rhombohedral LiRhF₆ (R3̄, rhombohedral) by r2SCAN meta-GGA -> a-axis length 4.894 Å, c lattice constant 13.47 Å; vs experiment: a = 5.02, c = 13.559 Å (diffraction)
trigonal ordered AlAs₀.₅Sb₀.₅ (P3m1, trigonal) by HSE06 hybrid DFT -> a-axis length 4.180 Å, c lattice constant 13.77 Å, volumetric mass density 3.994 g/cm³, average nearest-neighbor distance 2.532 Å, separation of the closest pair of atoms 2.474 Å
hafnon (HfSiO₄), substitutional iron impurity at the silicon site, 1 of 8 replaced by r2SCAN meta-GGA -> a-axis length 6.595 Å, c lattice constant 6.015 Å, average nearest-neighbor distance at the 4-coordinate dopant site 1.756 Å, ΔV_atom/V_atom 1.120 %
trigonal Ti₃VC₂Sb₂ (P3m1, trigonal) by r2SCAN meta-GGA -> a-axis length 3.235 Å, c lattice constant 12.84 Å, volumetric mass density 6.595 g/cm³, average nearest-neighbor distance 2.309 Å, separation of the closest pair of atoms 2.099 Å
orthorhombic CuGeO₃, substitutional chromium impurity at the germanium site, 1 of 6 replaced by r²SCAN+rVV10 (remark: not the ground state) -> a-axis length 8.171 Å, lattice parameter b 2.946 Å, c lattice constant 4.816 Å, average nearest-neighbor distance at the 4-coordinate dopant site 1.781 Å, ΔV_atom/V_atom -0.476 %
rhombohedral ordered Sn₀.₂₅Ge₀.₇₅ (R3̄m, rhombohedral), substitutional aluminum impurity at the tin site, 1 of 8 replaced by r2SCAN meta-GGA -> a-axis length 4.146 Å, c lattice constant 41.04 Å, average nearest-neighbor distance at the 4-coordinate dopant site 2.516 Å, ΔV_atom/V_atom -1.488 %
tetragonal HfGaAl₂ (I4/mmm, tetragonal), substitutional silicon impurity at the aluminum site, 1 of 18 replaced by r2SCAN meta-GGA -> a-axis length 3.880 Å, c lattice constant 8.974 Å, average nearest-neighbor distance at the 12-coordinate dopant site 2.900 Å, ΔV_atom/V_atom -0.657 %
hexagonal InGaO₃, substitutional arsenic impurity at the oxygen site (4-fold site), 1 of 18 replaced by r2SCAN meta-GGA -> a-axis length 3.349 Å, c lattice constant 12.56 Å, average nearest-neighbor distance at the 4-coordinate dopant site 2.471 Å, ΔV_atom/V_atom 6.076 %
orthorhombic CoPdZnO₄ (Imma, orthorhombic) by r2SCAN meta-GGA -> a-axis length 5.754 Å, lattice parameter b 5.835 Å, c lattice constant 8.723 Å
γ-TiAl, substitutional magnesium impurity at the aluminum site, 12.5% Mg doping by r2SCAN meta-GGA -> a-axis length 2.824 Å, c lattice constant 4.105 Å, average nearest-neighbor distance at the 12-coordinate dopant site 2.880 Å, ΔV_atom/V_atom 1.940 %
fergusonite LaNbO₄ (C2/c, monoclinic), substitutional nickel impurity at the niobium site, 1 of 4 replaced by r2SCAN meta-GGA -> a-axis length 7.599 Å, lattice parameter b 11.72 Å, c lattice constant 5.370 Å, average nearest-neighbor distance at the 4-coordinate dopant site 1.779 Å, ΔV_atom/V_atom 0.751 %
monoclinic Si₅C (Cm, monoclinic), substitutional antimony impurity at the silicon site (site 5 of 10), 3.33% Sb doping by r2SCAN meta-GGA -> a-axis length 11.82 Å, lattice parameter b 3.654 Å, c lattice constant 10.23 Å, average nearest-neighbor distance at the 3-coordinate dopant site 2.370 Å, ΔV_atom/V_atom 2.369 %
triclinic ordered In₀.₁Al₀.₉Sb (P1, triclinic), substitutional titanium impurity at the aluminum site (site 9 of 9), 1 of 18 replaced by r2SCAN meta-GGA -> a-axis length 4.404 Å, lattice parameter b 7.625 Å, c lattice constant 18.12 Å, average nearest-neighbor distance at the 4-coordinate dopant site 2.724 Å, ΔV_atom/V_atom 0.481 %
hexagonal HfO (P6̄2m, hexagonal) by r2SCAN meta-GGA (remark: doubtful) -> a-axis length 5.209 Å, c lattice constant 3.175 Å
tetragonal Ca₂LaY (P4mm, tetragonal) by r2SCAN meta-GGA -> a-axis length 3.824 Å, c lattice constant 10.69 Å, volumetric mass density 3.272 g/cm³, average nearest-neighbor distance 3.688 Å, separation of the closest pair of atoms 3.576 Å
Heusler HfCo₂Sn (Fm3̄m, cubic), substitutional nickel impurity at the cobalt site, 1 of 16 replaced by GGA-PBEsol -> a-axis length 6.172 Å, average nearest-neighbor distance at the 8-coordinate dopant site 2.667 Å, ΔV_atom/V_atom -0.016 %